Formula, Space group, System, Method, Remark, Result, expt.
NbMoPt6, P-6m2, uniaxially strained by -1% along [0001], rev-vdW-DF2, -, "density of states within about 0.2 eV of the Fermi level 0.641 states/eV per atom; energy relative to the unstrained cell 1.620 meV/atom; uniaxial stress, positive in tension -3.515 GPa", -
LuNbS4, I-4m2, -, PBE, -, density of states within about 0.2 eV of the Fermi level 0.135 states/eV per atom, -
LiRu3Si2, P6/mmm, -, PBEsol, -, density of states within about 0.2 eV of the Fermi level 1.057 states/eV per atom; spin polarisation near the Fermi level 3.78 %; largest spin moment on one atom 0.367 μB, -
InSb, Pmmn, uniaxially strained by -3% along [010], rSCAN, -, density of states within about 0.2 eV of the Fermi level 0.382 states/eV per atom, -
Ni2In-type FeNiGe, -, (11-20)-plane biaxial strain: +1.6%, LDA (VWN), -, density of states within about 0.2 eV of the Fermi level 1.099 states/eV per atom; spin polarisation near the Fermi level -53.60 %; largest spin moment on one atom 2.212 μB, -
La3Sn7, Cmmm, -, PBE+D3(BJ), -, density of states within about 0.2 eV of the Fermi level 0.524 states/eV per atom, -
MnB2, P6/mmm, -, PBEsol, not the ground state, density of states within about 0.2 eV of the Fermi level 0.311 states/eV per atom; mean Fermi velocity 4.994 10⁵ m/s; spin polarisation near the Fermi level -1.55 %; largest spin moment on one atom 1.720 μB, "ordered moment 2.6 μB (powder, for Mn, neutron diffraction)"
MnP-type PdGe, Pnma, -, r2SCAN+rVV10, "doubtful: the k-mesh, or the interpolation on it, may be too coarse", density of states within about 0.2 eV of the Fermi level 0.240 states/eV per atom, -
Li2AgAl, Fm-3m, on the lattice of Li2AgSn, r²SCAN, -, density of states within about 0.2 eV of the Fermi level 0.320 states/eV per atom; mean Fermi velocity 10.55 10⁵ m/s, -
Fe2BSb, P21, (001)-plane biaxial strain: +2.25%, RPBE, -, density of states within about 0.2 eV of the Fermi level 0.615 states/eV per atom; spin polarisation near the Fermi level -38.00 %; largest spin moment on one atom 2.299 μB, -
NbSi2CGe2, P3m1, -, PW91, -, density of states within about 0.2 eV of the Fermi level 0.396 states/eV per atom, -
Ti3In, Pm-3m, -, LDA, -, density of states within about 0.2 eV of the Fermi level 1.007 states/eV per atom; mean Fermi velocity 2.273 10⁵ m/s, -
HfMo2, Fd-3m, "+1% uniaxial strain along [110], other dimensions held", revPBE, -, density of states within about 0.2 eV of the Fermi level 0.532 states/eV per atom, -
VCrH, Cm, -, PW91, -, density of states within about 0.2 eV of the Fermi level 0.610 states/eV per atom; mean Fermi velocity 2.848 10⁵ m/s, -
Ca2FeMoBi4, P-4m2, external pressure of 3 GPa, PBEsol, -, density of states within about 0.2 eV of the Fermi level 0.671 states/eV per atom; spin polarisation near the Fermi level -16.95 %; largest spin moment on one atom 2.557 μB, -
Mg2CeLa, Fm-3m, (001)-plane biaxial strain: -1%, PBEsol, doubtful, density of states within about 0.2 eV of the Fermi level 2.592 states/eV per atom; spin polarisation near the Fermi level 58.22 %, -
Nb2Cd3Bi4, P-43m, -, LDA, -, density of states within about 0.2 eV of the Fermi level 0.849 states/eV per atom, -
NiAs-type MoN, P63/mmc, +2.25% biaxial strain in the (0001) plane, PBEsol, -, "density of states within about 0.2 eV of the Fermi level 0.466 states/eV per atom; mean Fermi velocity 6.773 10⁵ m/s; energy relative to the unstrained cell 20.11 meV/atom; mean in-plane stress, positive in tension 14.45 GPa", -
RuO2, P42/mnm, uniaxially strained by -0.5% along [001], optB88-vdW, -, "density of states within about 0.2 eV of the Fermi level 0.553 states/eV per atom; energy relative to the unstrained cell 0.406 meV/atom; uniaxial stress, positive in tension -1.899 GPa", -
Ru2CoAg, Pmmm, -, LAK, -, density of states within about 0.2 eV of the Fermi level 0.587 states/eV per atom; spin polarisation near the Fermi level -17.39 %; largest spin moment on one atom 2.125 μB, -
Cu2ZrSb2, P-3m1, -, PBE, -, density of states within about 0.2 eV of the Fermi level 0.377 states/eV per atom, -
Zr6FeTe2, P-62m, uniaxially strained by -3% along [1-100], PBE, -, density of states within about 0.2 eV of the Fermi level 0.917 states/eV per atom, -
AlBNSb, R3m, on the lattice of AlBNAs, PBEsol, -, density of states within about 0.2 eV of the Fermi level 0.143 states/eV per atom, -
Ge9C, Cm, "+3% biaxial strain in the (010) plane, other dimensions held", PBEsol, -, "density of states within about 0.2 eV of the Fermi level 0.074 states/eV per atom; mean in-plane stress, positive in tension 5.165 GPa", -
Pt3RuSiGe3, Pm, -, r²SCAN, -, density of states within about 0.2 eV of the Fermi level 0.185 states/eV per atom, -
delta-TiH2, Fm-3m, -1.5% biaxial strain in the (110) plane, PBE, -, "density of states within about 0.2 eV of the Fermi level 0.500 states/eV per atom; mean Fermi velocity 1.967 10⁵ m/s; energy relative to the unstrained cell -0.612 meV/atom; mean in-plane stress, positive in tension -0.533 GPa", -
WReSe4, P-6m2, -, r2SCAN+rVV10, "doubtful: the cells may be in different spin or electronic states, so their differences needn't come from the stated change", density of states within about 0.2 eV of the Fermi level 0.367 states/eV per atom, -
LaCoAl2, Cmmm, +1% biaxial strain in the (001) plane, PBEsol, -, "density of states within about 0.2 eV of the Fermi level 0.990 states/eV per atom; energy relative to the unstrained cell 1.705 meV/atom; mean in-plane stress, positive in tension 1.073 GPa", -
MgFeO2, R-3m, uniaxially strained by +1% along [1-100], LDA, -, density of states within about 0.2 eV of the Fermi level 0.444 states/eV per atom; mean Fermi velocity 1.915 10⁵ m/s; spin polarisation near the Fermi level -100 %; largest spin moment on one atom 3.649 μB, -
Rb, Im-3m, -, PBE, -, density of states within about 0.2 eV of the Fermi level 0.899 states/eV per atom; mean Fermi velocity 7.391 10⁵ m/s; energy relative to the I41/amd structure -57.17 meV/atom, -
PtCuAl2, P2/m, (001)-plane biaxial strain: +1.5%, PW91, -, density of states within about 0.2 eV of the Fermi level 0.331 states/eV per atom; mean Fermi velocity 7.282 10⁵ m/s, -
PtSn2, Fm-3m, using the PtGa2 cell parameters, PBE+SOC, -, density of states within about 0.2 eV of the Fermi level 0.289 states/eV per atom; mean Fermi velocity 7.510 10⁵ m/s, -